Computed values

Crystal  Space group  Functional  Average volume per atom [Å^3/atom]  lab value
InGaTe2  P-3m1  rVV10  34.4  -
TaCo2B4  Immm  r²SCAN+rVV10  8.3  -
Ag3 Cu1 S4 Se2 Sn2  P1, No. 1  GGA-PBEsol  23.5  -
molybdenum ruthenium silicide MoRu₃Si₂  P4/mmm, No. 123  GGA-PBEsol  12.9  -
molybdenum oxide Mo₂O₃  R-3c, No. 167  GGA-PBEsol  10.3  -
ordered Cd₀.₂Hg₀.₈S₀.₈Se₀.₂  Imm2, No. 44  optPBE-vdW  28.0  -
Ba₂Pt₂Al₃ intermetallic  C2/m, No. 12  r²SCAN  24.1  -
calcium tungsten oxide CaWO₄  I4₁/a, No. 88  r²SCAN  13.1  volume = 13.03 Å³/atom (diffraction)
Ba2BiSb3O8  Cm  r²SCAN+D3(BJ)  20.3  -
MoWCl6Br2  Imm2  rVV10  24.5  -
CoPt₈ intermetallic  I4/mmm, No. 139  PET-OMat-S (machine-learned potential)  15.2  -
Bi1 S2 Sb3 Te4  Pm, No. 6  HSE06+D3  31.1  -
N2 O3 Sc6  C2/m, No. 12  HSE  12.2  -
sodium strontium cobalt oxide Na₂SrCoO₄  I-4, No. 82  HSE  13.5  -
Na2 O4 P1 Tl1  I-42m, No. 121  SevenNet-l3i5 (machine-learned potential)  15.3  -
bismuth telluride Bi₂Te₃  Pnma, No. 62  rev-vdW-DF2  34.8  Bi2Te3 (R-3m): volume = 33.95 Å³/atom (diffraction)